{"formula": "C7Hf5Ti2", "sg": "R3m, rhombohedral", "xc": "GGA-PBEsol", "formation energy [eV/atom]": -0.28}
{"formula": "δ-hafnium(III) nitride", "case": "under +1.8% shear between [001] and [110]", "xc": "HSE06", "lowest optical phonon at the zone centre (negative if imaginary) [cm⁻¹]": 504.7}
{"formula": "Al3AsIn4P6", "sg": "Cm, monoclinic", "xc": "TASK", "computed smallest direct gap [eV]": 2.698}
{"formula": "As2BaO11Ta2", "sg": "R-3m, rhombohedral", "xc": "r²SCAN", "remark": "doubtful", "hole mass (harmonic mean over directions) [m_e]": 1.574}
{"formula": "AsNaTe2", "sg": "R-3m, rhombohedral", "xc": "optB88-vdW", "remark": "doubtful: it includes the strain energy of another functional's geometry", "formation energy [eV/atom]": -0.37}
{"formula": "As2BiGa4P", "sg": "I-4, tetragonal", "case": "biaxially strained by +1.6% in the (110) plane", "xc": "vdW-DF2", "energy relative to the unstrained cell [meV/atom]": 3.810, "mean in-plane stress, positive in tension [GPa]": 1.389}
{"formula": "GeSi3", "sg": "P3m1", "xc": "r²SCAN", "lattice constant a [Å]": 3.868, "lattice constant c [Å]": 19.19, "density [g/cm³]": 3.144, "mean distance to the nearest neighbour [Å]": 2.370}
{"formula": "HInSnSr", "sg": "P3m1, trigonal", "xc": "GGA-PBEsol", "remark": "without LO-TO splitting", "highest zone-center phonon [cm-1]": 1084}
{"formula": "Al4Cl4S3Se", "sg": "P3m1, trigonal", "xc": "PET-OMAD-S+D3(BJ) (machine-learned potential)", "volume [Å³/atom]": 22.6}
{"formula": "AlBCr2", "sg": "P63/mmc, hexagonal", "case": "-1.6% [11-20] uniaxial strain", "xc": "SevenNet-0 (machine-learned potential)", "lowest optical phonon at the zone centre (negative if imaginary) [cm⁻¹]": 70.93}
{"formula": "cobalt distannide", "sg": "I4/mcm, tetragonal", "case": "+1.5% [110] uniaxial strain", "xc": "HSE06", "lowest optical phonon at the zone centre (negative if imaginary) [cm⁻¹]": 99.58}
{"formula": "Hf2NZr", "sg": "C2, monoclinic", "xc": "HSE12s", "computed band gap [eV]": 0.00}
{"formula": "RaS2", "sg": "C2/c, monoclinic", "case": "biaxially strained by -1.6% in the (001) plane", "xc": "HISS", "computed band gap [eV]": 3.35}
{"formula": "KNbO3", "sg": "Amm2", "experiment": "volume = 12.94 Å³/atom (diffraction)", "xc": "r²SCAN", "volume [Å³/atom]": 13.0}
{"formula": "As2Ga2In3P3", "sg": "R3m, rhombohedral", "xc": "HSE06", "computed smallest direct gap [eV]": 0.748, "hole mass (harmonic mean over directions) [m_e]": 0.167}
{"formula": "MgRh3Sr2", "sg": "R-3m, rhombohedral", "xc": "GGA-PBEsol", "volume [Å³/atom]": 19.5}
{"formula": "Hg2SnTe5Zn2", "sg": "R3m, rhombohedral", "xc": "PBE0-1/3", "computed band gap [eV]": 1.77}
{"formula": "AgH3K", "sg": "I4/mmm, tetragonal", "xc": "GGA-PBEsol", "volume [Å³/atom]": 12.6}
{"formula": "AsIn2P", "sg": "P3m1, trigonal", "xc": "HISS", "volume [Å³/atom]": 26.5}
{"formula": "GeK4P4Si", "sg": "I222, orthorhombic", "case": "+1% [001] uniaxial strain", "xc": "GGA-PBEsol", "volume [Å³/atom]": 27.3}
{"formula": "VCo3Te4", "sg": "P-43m", "xc": "HSE06", "bulk modulus [GPa]": 46}
{"formula": "CdHSbSr", "sg": "P3m1, trigonal", "xc": "GGA-PBEsol", "remark": "doubtful", "static dielectric constant": 20.6}
{"formula": "AlGaN3Sc", "sg": "Imm2, orthorhombic", "xc": "r²SCAN", "lowest optical phonon at the zone centre (negative if imaginary) [cm⁻¹]": 135.3}
{"formula": "Ag2La2SiZn", "sg": "P3m1, trigonal", "xc": "BEEF-vdW", "formation energy [eV/atom]": -0.39}